Calculated properties

Crystal & Space group & Case & Theory & Remark & Result & measured \\
\hline
Co$_2$HHfMn & Immm, #71 & - & r²SCAN & - & magnetic moment 1.20 μB per atom & - \\
Fe$_8$Sb & R$\bar{3}$, #148 & - & r²SCAN & - & volume 12.6 Å³ per atom & - \\
K3Ca(PO4)2 & C2/m & - & r²SCAN & - & calculated least direct gap 0.90 eV & - \\
KCo2Zn9 & P6/mmm & - & a learned potential, which relaxed it where DFT didn't & - & volume, as a learned potential alone relaxes it 17.73 Å³ per atom; formation energy, as a learned potential alone relaxes it 0.087 eV per atom; energy above rivals, as a learned potential alone relaxes it 176 meV per atom & - \\
KMnF4 & P-1 & - & r2SCAN+rVV10 & - & volume 13.3 Å³ per atom & KMnF4 (P21/c): volume = 14.23 Å³/atom (diffraction) \\
Ni$_3$O$_6$Pb & P$\bar{3}$1m, #162 & - & r2SCAN+U & - & calculated least direct gap 0.55 eV & - \\
BiCs$_2$F$_6$Tl & P$\bar{3}$m1, #164 & - & HSE06 & - & calculated least direct gap 5.01 eV & - \\
Ba3InO4F & P-43m & - & HSE06 & - & calculated least direct gap 4.21 eV & - \\
MgS$_4$SnTl$_2$ & I$\bar{4}$2m, #121 & - & r2SCAN+rVV10 & - & calculated band gap 1.11 eV & - \\
In$_3$Ir$_3$Si$_4$ & Im$\bar{3}$m, #229 & - & GGA-PBE & - & formation energy -0.39 eV per atom & - \\
Na3ScO3 & P63/mcm & - & r²SCAN & - & formation energy -2.24 eV per atom & - \\
Be2MnF6 & C2/c & - & r2SCAN+U & - & formation energy -3.31 eV per atom & - \\
Ba$_{10}$O & P$\bar{4}$, #81 & - & r²SCAN & - & magnetic moment 0.16 μB per atom & - \\
Ag$_3$Bi$_4$Li$_9$ & P$\bar{4}$3m, #215 & - & HSE06 & - & calculated band gap 0.10 eV & - \\
La3Pd4Ga7 & Immm & - & r²SCAN & - & magnetic moment 0.00 μB per atom & - \\
F$_6$FePd & R$\bar{3}$, #148 & - & r2SCAN+U & - & density 4.54 g/cm³; energy above competing phases 45 meV/atom & - \\
Na2Al2O(BO3)2 & P312 & - & r²SCAN & - & density 2.52 g/cm³; energy above competing phases 6 meV/atom; cohesive energy 5.97 eV/atom & Na2Al2O(BO3)2 (trigonal, P-31c): density = 2.532 g/cm³ (powder, calculated from X-ray cell, X-ray Rietveld refinement) \\
BaF$_7$V$_2$ & C2/c, #15 & - & r²SCAN & - & density 4.61 g/cm³; cohesive energy 5.30 eV/atom; states at Fermi level 0.29 per eV per atom & - \\
B2 CoGa & Pm$\bar{3}$m, #221 & double counting: fixed, kelvin: 600 & PBEsol+DMFT at 600 K with a fixed double counting, paramagnetic & - & paramagnet's gap by DMFT 0.0 eV; mass enhancement by DMFT 1.5; electronic heat capacity coefficient γ by DMFT, per formula unit 4.0 mJ/(mol K²); paramagnet's largest lasting local moment along one axis by DMFT 0.2 μB; largest instantaneous local moment along one axis by DMFT 1.38 μB & - \\
Nd$_2$NiO$_6$Pt & P2$_1$/c, #14 & - & r2SCAN+U & 4f moments left out & largest atomic moment 1.66 μB; magnetisation 0.00 T; lead of parallel spins over the best other order -2 meV per magnetic atom & - \\
Mo$_3$O$_9$Rb & C2/m, #12 & - & r2SCAN+rVV10 & - & calculated band gap 0.73 eV & - \\
CsF$_4$RbTl$_2$ & I4/mmm, #139 & - & r²SCAN & - & formation energy -2.25 eV per atom & - \\
NbSiP & P4/nmm & - & r²SCAN & - & formation energy -0.72 eV per atom & - \\
Br$_2$Cu$_3$O$_4$Ra$_2$ & I4/mmm, #139 & - & rev-vdW-DF2 & - & volume 22.0 Å³ per atom & - \\
BaIn2GeS6 & P1 & - & r2SCAN+rVV10 & - & calculated band gap 2.61 eV & - \\
In$_2$Rb$_2$Tl & I4/mmm, #139 & - & HSE06 & - & calculated band gap 0.52 eV & - \\
AgKTe$_2$ & I4/mmm, #139 & - & r2SCAN+rVV10 & - & calculated band gap 0.00 eV & - \\
Cl$_9$Cs$_2$Nb$_3$ & C2/m, #12 & - & r2SCAN+rVV10 & - & volume 27.8 Å³ per atom & - \\
CrMgO$_4$ & Cmcm, #63 & - & r²SCAN & - & density 3.22 g/cm³; energy above competing phases -82 meV/atom; cohesive energy 5.04 eV/atom & - \\
RbAlS2 & Fddd & - & r2SCAN+rVV10 & - & volume 27.6 Å³ per atom & - \\
1H-AlCaSi & - & - & r²SCAN & - & density 2.36 g/cm³; cohesive energy 3.89 eV/atom; states at Fermi level 0.32 per eV per atom & - \\
LiYS2 & Pmmn & - & r2SCANh & - & calculated least direct gap 3.20 eV; density 3.21 g/cm³; energy above competing phases 18 meV/atom & - \\